Calculated properties

When NiAl (#12) is calculated with MEAM (force field) (remark: doubtful: it relaxed to a cell whose proportions differ from the given one's by over 8%), the atomic volume is 13.0 Å3/atom. Measurements on NiAl (Pm-3m) find a volume of 11.96 Å³/atom (diffraction).